{"compound": "MoSe2", "system": "2D form", "method": "HSE03", "calculated electronic band gap [eV]": 1.7}
{"compound": "Pt2SnS2TeSe3", "system": "2D form", "method": "HSE06", "calculated electronic band gap [eV]": 2.1}
{"compound": "B2CSe", "space_group": "R3m, No. 160", "system": "2D form, 2-layer slab", "method": "rev-vdW-DF2", "remark": "doubtful", "calculated electronic band gap [eV]": 0.5}
{"compound": "MgO", "space_group": "F-43m, No. 216", "method": "PBE0@PBE", "calculated electronic band gap [eV]": 5.8, "measured": "MgO (Fm-3m): band gap 7.77 eV (reflectance)"}
{"compound": "PtS2", "space_group": "P-3m1, No. 164", "system": "2D form, 1-layer", "method": "LDA", "calculated electronic band gap [eV]": 1.7, "measured": "PtS2 (1T layered, P-3m1): band gap 1.03 eV (few layers, film, 3.8 nm, 77 K, STS)"}
{"compound": "1T-SnSSe", "system": "2D form, 2-layer slab", "method": "LDA", "calculated electronic band gap [eV]": 0.7, "measured": "SnSSe (alloy, P-3m1): band gap 1.59 eV (nanostructure, diffuse reflectance)"}
{"compound": "ST12 Ge(001) surface", "system": "H-capped slab of thickness 3.6 Å", "method": "HSE06", "remark": "doubtful: the cells may differ in a second way, such as a distortion that only some of them made, so their differences needn't come from the stated change", "calculated electronic band gap [eV]": 3.6}
{"compound": "As4SeS5", "system": "2D form", "method": "PBE", "calculated electronic band gap [eV]": 1.8}
{"compound": "Pb3Se2Te", "space_group": "Immm", "system": "(001) surface, 6.6 Å film", "method": "LAK", "calculated electronic band gap [eV]": 0.0}
{"compound": "chalcopyrite MgSiAs2", "space_group": "I-42d", "system": "(110) surface, 10.5 Å film", "method": "HSE06@PBE", "calculated electronic band gap [eV]": 1.6, "measured": "bulk MgSiAs2 (I-42d): band gap 1.83 eV"}
{"compound": "Ga2In3P3As2(010) surface", "space_group": "Cm, No. 8", "system": "slab thickness = 4.1 Å", "method": "PBE", "calculated electronic band gap [eV]": 1.8}
{"compound": "SnSiGe4N8", "space_group": "Pm", "method": "HSE06@PBE", "calculated electronic band gap [eV]": 3.3}
{"compound": "Zn5MgO6(100) surface", "space_group": "C2, No. 5", "system": "slab thickness = 4.8 Å", "method": "PBEsol", "calculated electronic band gap [eV]": 1.8}
{"compound": "rutile CrO2(100) surface", "system": "slab thickness = 11.0 Å", "method": "PBEsol", "calculated electronic band gap [eV]": 0.0}
{"compound": "InGaAlAs3", "space_group": "P3m1", "system": "(11-20) surface, 6.2 Å film", "method": "HSE06@PBE", "calculated electronic band gap [eV]": 0.9}
{"compound": "Ga6PNAs3Sb", "space_group": "Cm, No. 8", "method": "RPBE", "calculated electronic band gap [eV]": 0.0}
{"compound": "Al4As3P", "space_group": "P-43m, No. 215", "method": "HSE06", "calculated electronic band gap [eV]": 2.2}
{"compound": "beta-cristobalite SiO2", "space_group": "I-42d", "system": "(110) surface, 10.7 Å film", "method": "r2SCAN", "calculated electronic band gap [eV]": 4.2, "measured": "bulk SiO2 (amorphous, fused silica): band gap 9.0 eV (298 K)"}
{"compound": "TaAlO4(110) surface", "space_group": "I4_1md, No. 109", "system": "slab thickness = 9.2 Å", "method": "HSE06@PBE", "calculated electronic band gap [eV]": 5.0}
{"compound": "ZnMg3Se4", "space_group": "P-43m, No. 215", "method": "HSE06@PBE", "calculated electronic band gap [eV]": 3.1}
{"compound": "monoclinic Ga2O3(100) surface", "system": "slab thickness = 17.9 Å", "method": "PW91", "calculated electronic band gap [eV]": 2.3, "measured": "bulk Ga2O3 (β, C2/m): optical gap 4.7 eV (single crystal, (100) face, UV transmission)"}
{"compound": "Bi2Sb2STe2Se3", "space_group": "Cm, No. 8", "method": "PBE+D3(BJ)", "remark": "doubtful: the gap is so narrow that the bands may be crossed or inverted", "calculated electronic band gap [eV]": 0.1}
{"compound": "rutile ZnF2", "space_group": "P4_2/mnm, No. 136", "method": "r2SCAN+D4", "calculated electronic band gap [eV]": 4.3, "measured": "band gap 7.0 eV"}
{"compound": "monoclinic Cu2GeS3", "space_group": "Cc", "method": "PBEsol", "remark": "doubtful: the gap is so narrow that the bands may be crossed or inverted", "calculated electronic band gap [eV]": 0.1, "measured": "band gap 1.59 eV (exciton photoluminescence)"}